DFT results

| Crystal | Symmetry | Method | Remark | Result | measured |
|---|---|---|---|---|---|
| antifluorite Mg2Sn | - | r²SCAN | without LO-TO splitting | ω_max(Γ) 224 cm⁻¹ | highest zone-centre phonon 221 cm⁻¹ (antifluorite, ceramic, 300 K, Raman spectroscopy) |
| Na2NiGaF7 (sodium nickel gallium fluoride) | #74 | r2SCAN+U | - | mean atomic volume 12 Å³ per atom | - |
| AgO6RhTe | #163 | r²SCAN | - | mean atomic volume 12 Å³ per atom | - |
| ZrAl3-type MnPd3 | - | GGA-PBEsol | - | spin-resolved plasma frequency ωp (each spin) 2.6 eV; N(EF) per spin 0.43 per eV per atom; λep in each spin channel 0.21; electron–phonon transport coupling constant λtr for carriers of either spin 0.21 | - |